Calculated properties

trigonal W₃MoSe₄Te₄ (space group P3m1), W_Te⁰ (site 1 of 4), 36-atom cell, chemical potentials of the pure elements by MACE-MPA-0 (machine-learned potential) (remark: doubtful: it includes the strain energy of another functional's geometry) => formation energy 3.47 eV
hexagonal HfMoN₂(112̄0) (space group P6̄m2), thickness t = 3.6 Å by PBE => surface energy 1.40 J/m²
trigonal Ga₂TeSe (space group P3̄m1) by LDA (remark: doubtful: the gap is so narrow that the bands may be crossed or inverted) => theoretical band gap 0.08 eV [experiment: GaTe0.5Se0.5 (alloy, monoclinic, C2/m): band gap 1.8 eV (nanostructure, photoluminescence)]
Cu, (0001) film, about 13 Å thick, with Pd for the outermost Cu by LDA => work function 5.67 eV